DFT results

Crystal  Space group  Case  Functional  Remark  Result  lab value
CaCoNiP2  I-4m2  +2.4% uniaxial strain along [001]  PBEsol  -  lattice constant a 3.816 Å; lattice constant c 9.580 Å; density 5.229 g/cm³; mean distance to the nearest neighbour 2.388 Å; shortest distance from Ca to its first shell of neighbours 2.957 Å; longest distance from Ca to its first shell of neighbours 3.062 Å  -
TaNbMoP3  R3  -  SevenNet-0 (machine-learned potential)  -  shear modulus (Hill average) 72.30 GPa; Young's modulus (Hill average) 192.1 GPa; elastic constant C11 234.2 GPa; elastic constant C12 117.7 GPa; elastic constant C13 172.7 GPa; elastic constant C33 374.8 GPa  -
HfV2H4  I41/a  -  PBE  -  density of states within about 0.4 eV of the Fermi level 0.488 states/eV per atom  -
ordered Sc0.5In0.5N  R-3m  -1% biaxial strain parallel to (10-10)  MACE-MPA-0 (machine-learned potential)  -  energy relative to the unstrained cell 2.463 meV/atom; mean in-plane stress, positive in tension -3.329 GPa  -
CrAu7 intermetallic  Fm-3m  -  optB88-vdW  -  calculated band gap 0.00 eV  -
wurtzite indium(III) phosphide  -  -  GFN1-xTB (tight binding)  -  volume 26.7 Å³ per atom  InP (F-43m): volume = 25.27 Å³/atom (diffraction)
WRu intermetallic  Imma  -  PBE  -  density of states within about 0.4 eV of the Fermi level 0.875 states/eV per atom; energy relative to the R-3m order -48.99 meV/atom  -
W3NbS8 (tungsten niobium sulfide)  P-6m2  +3% biaxial strain parallel to (0001)  r2SCAN+rVV10  doubtful  density of states within about 0.4 eV of the Fermi level 0.185 states/eV per atom  -
BaLaAu10 intermetallic  Pmmm  -  PBEsol+D3(BJ)  doubtful: it includes the strain energy of another functional's geometry  formation energy -0.28 eV per atom  -
LiPb2LaTi4O12  I4/mmm  -  r2SCAN0  -  calculated band gap 4.32 eV  -
ZrSe2  -  sheet, +6% uniaxial strain in its plane, at right angles to a shortest lattice vector  PBEsol  -  mean distance to the nearest neighbour 2.679 Å; height between the outermost atoms 3.072 Å; shortest distance from Zr to its first shell of neighbours 2.679 Å; longest distance from Zr to its first shell of neighbours 2.731 Å; transverse strain in the plane -0.944 %  -
Hf3S5Se  P3m1  -  PBE+D3(BJ)  -  elastic constant C13 8.58 GPa; elastic constant C33 44.64 GPa; elastic constant C44 12.45 GPa; Poisson's ratio (Hill average) 0.212  -
BaMoO3 (barium molybdenum oxide)  Pm-3m  constrained to the BaPbO3 lattice  PBEsol  -  density of states within about 0.2 eV of the Fermi level 0.517 states/eV per atom  -
CdZn2O3  P3m1  on the lattice of MgZn2O3  LDA  -  mean distance to the nearest neighbour 1.912 Å; mean distance from the Cd site to its 4 nearest neighbours 2.078 Å  -
Si9C  Cm  -  PET-OMAD-S (machine-learned potential)  -  elastic Debye temperature 620.6 K  -
Sr2ZrIrO6  P4/mmm  -  SCAN  -  spin polarisation near the Fermi level -60.60 %  -
Pt7Ni intermetallic  P2/m  -  MEAM (force field)  -  lowest optical phonon at the zone centre (negative if imaginary) 59.46 cm⁻¹  -
As2FeGaO6  R3  on the lattice of Sb2FeGaO6  PBEsol  -  magnetic moment 0.50 μB per atom  -
Na3F2Cl  C2/c  -  PET-MAD-S 1.6 (machine-learned potential)  -  shear modulus (Hill average) 14.15 GPa; Young's modulus (Hill average) 35.39 GPa; highest zone-centre vibration of the computed cell 326.4 cm⁻¹; energy relative to the Immm order -1.414 meV/atom; Poisson's ratio (Hill average) 0.250; longitudinal speed of sound in a polycrystal 4.106 km/s  -
praseodymium mononitride (PrN)  Fm-3m  -  PBEsol  -  lattice constant a 4.975 Å; density 8.355 g/cm³; mean distance to the nearest neighbour 2.488 Å  a = 5.16 Å (NaCl type, structure type probable), density = 7.49 g/cm³ (cubic, theoretical (fully dense) density)
Fe2WMoO8 (iron tungsten molybdenum oxide)  P2  (010)-plane biaxial strain: +1.6%, cell clamped out of plane  PBE  -  magnetic moment 0.67 μB per atom  -
HfZr2NbN4 (hafnium zirconium niobium nitride)  Cmmm  -  PET-OMAD-S (machine-learned potential)  -  lowest optical phonon at the zone centre (negative if imaginary) 64.93 cm⁻¹  -
BaTiO2S  Pm  -  SevenNet-0 (machine-learned potential)  -  bulk modulus 64 GPa  -
BHfN2Cl  I-4m2  -  LDA  -  calculated smallest direct gap 3.172 eV  -